{"compound": "NiAl2", "space_group": "I4/mmm", "system": "+0.5% biaxial strain in the (001) plane", "method": "r²SCAN", "mean density of states in a window of roughly ±0.2 eV centred on EF [states/eV per atom]": 0.255, "average Fermi velocity [10⁵ m/s]": 8.038}
{"compound": "ordered Hf0.5Zr0.5C", "space_group": "No. 227", "method": "PET-OMat-S (machine-learned potential)", "volume [Å^3/atom]": 13}
{"compound": "ordered MoS0.5Se1.5", "space_group": "No. 156", "system": "+2% (0001) biaxial strain", "method": "rSCAN", "effective mass of electrons [m₀]": 0.64}
{"compound": "Al3Ta2", "space_group": "No. 83", "system": "same cell size and shape as Ta2Ga3", "method": "PET-OMat-S (machine-learned potential)", "isotropic shear modulus μ (Hill approximation) [GPa]": 76.64, "polycrystalline Young's modulus (Hill) [GPa]": 194.6, "single-crystal elastic constant C11 [GPa]": 238.0, "single-crystal elastic constant C12 [GPa]": 88.94, "single-crystal elastic constant C13 [GPa]": 102.6, "single-crystal elastic constant C33 [GPa]": 203.1}
{"compound": "TaW3S8", "space_group": "Imm2", "method": "rev-vdW-DF2", "calculated density [g cm⁻³]": 7.505, "mean nearest-neighbor separation [Å]": 2.424, "unit-cell parameter a [Å]": 3.210, "unit-cell parameter b [Å]": 24.50, "unit-cell edge length c [Å]": 5.563, "mean bond length between the S site and its 3 nearest neighbours [Å]": 2.430}
{"compound": "GeTe", "system": "2D form", "method": "HSE06@PBE", "CBM depth below vacuum [eV]": 3.2}
{"compound": "GeSe2", "space_group": "Ibam", "experimental value": "GeSe2 (P21/c): band gap 2.74 eV (at an unstated temperature)", "method": "HSE06@PBE", "computed band-gap energy [eV]": 1.4}
{"compound": "NiMnFe2", "space_group": "No. 166", "method": "SevenNet-0 (machine-learned potential)", "single-crystal elastic constant C44 [GPa]": 50.97, "ν (Hill average)": 0.323, "longitudinal acoustic velocity (polycrystalline average) [km/s]": 5.594, "vt (polycrystal) [km/s]": 2.863, "θD^el [K]": 429.6}
{"compound": "ordered Hf0.25Zr0.75O2", "space_group": "No. 115", "system": "-2.4% biaxial strain in (001), no Poisson relaxation", "method": "SevenNet-0 (machine-learned potential)", "strain-induced change in total energy [meV per atom]": 22.61, "avg. in-plane stress (+ = tension) [GPa]": -13.32}
{"compound": "ordered Sn0.5Si0.5C", "space_group": "No. 156", "method": "GGA-PBEsol", "lowest ω_opt(Γ) (< 0 if imaginary) [cm^-1]": 82.88, "mean clamped-ion dielectric constant": 8.371}
{"compound": "In2Cd3GeO8", "space_group": "No. 8", "method": "r²SCAN", "effective mass of electrons [m₀]": 0.19}
{"compound": "FeWB8", "space_group": "No. 12", "method": "GGA-PBE", "mean density of states in a window of roughly ±0.2 eV centred on EF [states/eV per atom]": 0.110}
{"compound": "SiC2", "space_group": "No. 164", "method": "GFN1-xTB (tight binding)", "computed min. direct gap [eV]": 2.148}
{"compound": "InS", "space_group": "No. 187", "system": "-1.5% (0001) biaxial strain", "method": "PBE+D3(BJ)", "lowest ω_opt(Γ) (< 0 if imaginary) [cm^-1]": 22.43}
{"compound": "Cr2Sr4O7", "space_group": "No. 64", "method": "PBE+U", "unit-cell parameter a [Å]": 13.04, "unit-cell parameter b [Å]": 5.534, "unit-cell edge length c [Å]": 10.67}
{"compound": "Zr3Ge3N8", "space_group": "No. 146", "method": "GGA-PBE", "formation energy from the elements [eV per atom]": -0.6}